Calculated properties

Compound & Symmetry & Theory & Volume [Å³ per atom] & experiment \\
\hline
ordered Ga$_{0.25}$Al$_{0.75}$P$_{0.75}$Sb$_{0.25}$ & Cm & GFN1-xTB (tight binding) & 22.4 & - \\
CSZr$_{2}$ MAX phase & - & PBEsol & 15.0 & volume 15.12 Å³/atom (diffraction) \\